Simulation summary

* cubic Cu₆MnNbSe₈ [F4̄3m, No. 216]: DFT-r2SCAN E_form -0.5 eV atom⁻¹
* monoclinic PuFeAl [C2/m, No. 12]: DFT-r2SCAN K0 81 GPa
* tetragonal Ca₁₀Sb₄O₃ [I4/mmm, No. 139]: r2SCAN+rVV10 D_calc 3.93 g/cc, energy relative to competing phases 76 meV/atom, atomization energy per atom 4.32 eV atom⁻¹, density of states at the Fermi energy 0.36 per eV per atom
* La2Pd4Cu3 [Cmce], (101) surface: DFT-r2SCAN surface energy per unit area 1.3 J/m²
* orthorhombic La₃GaO₆ [Cmc2₁, No. 36]: MPB, on r2SCAN with the gap of HSE06 smallest centre-to-centre separation of a waveguide pair at λ = 532 nm 1008 nm
* trigonal MnO₂ (manganese dioxide) [P3̄1m, No. 162]: r2SCAN+U V/N 9 Å3/atom; vs lab value: MnO2 (P42/mnm): volume 9.24 Å³/atom (diffraction)
* Ru2Ge3 [Pbcn]: DFT-r2SCAN D_calc 9.19 g/cc, energy relative to competing phases -85 meV/atom, atomization energy per atom 5.17 eV atom⁻¹; vs lab value: density 9.23 g/cm³ (orthorhombic)
* orthorhombic Cd₂ZnSe₂S [Imm2, No. 44]: DFT-HSE06 calculated lowest direct bandgap 1.76 eV, calculated band-gap energy (incl. SOC) 1.69 eV
* orthorhombic Nb₂Pd₃Se₈ [Pbam, No. 55]: r2SCAN+rVV10 total magnetic moment per atom 0.0 μB/atom
* tetragonal NiHf₂N₂ [I4/mmm, No. 139]: Meep, on r2SCAN ER of the wire-grid polarizer (WGP) at 365 nm 17.3 dB, WGP transmission T (λ = 365 nm) 70 %
* CuAl5S8 [P-42m]: DD-RSH-CAM with spin-orbit coupling calculated minimum direct energy gap less the fundamental gap with the dielectric-dependent range-separated hybrid DD-RSH-CAM 0.26 eV
* Co13Ni16 [I-43m]: DFT-r2SCAN largest atom-resolved magnetic moment 2.03 μB, magnetization 1.31 T, abs(P(EF)) 69 %, E(lowest non-FM order) − E(FM) 36 meV per magnetic atom
* PbBiO2I [I4mm]: DFT-r2SCAN V/N 23 Å3/atom
* tetragonal SrAg₂O₂ [I4₁/amd, No. 141]: DFT-HSE06 calculated E_gap 2.7 eV
* Ag3SbS4 [Pmn21]: DD-RSH-CAM with spin-orbit coupling calculated E_gap 1.5 eV
* monoclinic lanthanum phosphate: DFT-r2SCAN κL along the highest-κ direction at 300 K (r2SCAN, BTE) 4.36 W m-1 K-1